First-principles data

At the PET-OMat-S (machine-learned potential) level, TaNbP2 in Imm2 shows a shear modulus (Hill average) of 111.6 GPa, a Young's modulus (Hill average) of 281.2 GPa, a Poisson's ratio (Hill average) of 0.260, a longitudinal speed of sound in a polycrystal of 6.295 km/s, a transverse speed of sound in a polycrystal of 3.583 km/s and an elastic Debye temperature of 470.1 K.
According to PBE, fcc nickel has a density of 8.957 g/cm³, a mean distance to the nearest neighbour of 2.487 Å, a lattice constant a of 3.518 Å and a mean distance from the Ni site to its 12 nearest neighbours of 2.487 Å. As measured, Ni (Fm-3m) has a density of 8.9 g/cm³ (cubic, 293 K) and a = 3.524 Å (fcc).
According to r2SCAN, MoN2Nb in No. 164 (remark: doubtful: the cell's symmetry or starting geometry may have kept it from a lower structure) has a density of states within about 0.4 eV of the Fermi level of 0.378 states/eV per atom.
At the PBEsol level, NbO6Sr2Ti in No. 123 (+1% (001) biaxial strain) shows a volume of 12.6 Å³/atom.
At the PBE level, InLiMg6O8 in No. 123 (+1.5% (110) biaxial strain) shows a theoretical band gap of 2.08 eV.
At the rigid-ion Morse (force field) level, hexagonal BTO (under uniaxial strain of -1% in the [1-100] direction) (remark: without LO-TO splitting) shows a highest zone-center phonon frequency of 825 cm-1. Measurements on unstrained BaTiO3 (P4mm) find a highest zone-centre phonon of 515 cm⁻¹ (single crystal, Raman).
According to PET-OMat-S (machine-learned potential), B2InN5Sc2 in No. 166 has a formation energy of -0.03 eV/atom.
At the PBEsol level, zinc-blende GaAs in F-43m shows a Poisson's ratio (Hill average) of 0.254, a Vickers hardness (empirical estimate) of 6.295 GPa, a longitudinal speed of sound in a polycrystal of 4.920 km/s, a transverse speed of sound in a polycrystal of 2.828 km/s and an elastic Debye temperature of 328.6 K. In experiments on it, the Poisson's ratio is 0.24, the Knoop hardness is 7.5 GPa, the longitudinal speed of sound is 5150 m/s, the transverse speed of sound is 3.35 km/s (300 K) and the Debye temperature is 345 K.
At the rVV10 level, MoReS4 in No. 187 shows a volume of 18.5 Å³/atom.
According to r2SCAN, CoCu in No. 12 has a density of states within about 0.2 eV of the Fermi level of 0.722 states/eV per atom, a spin polarisation near the Fermi level of -65.32 % and a largest spin moment on one atom of 1.946 μB.
According to PBEsol, O8Sn3Ti in No. 71 has a volume of 11.8 Å³/atom.
At the PBE level, Mg3ZnSe4 in Cmmm shows a formation energy of -1.02 eV/atom.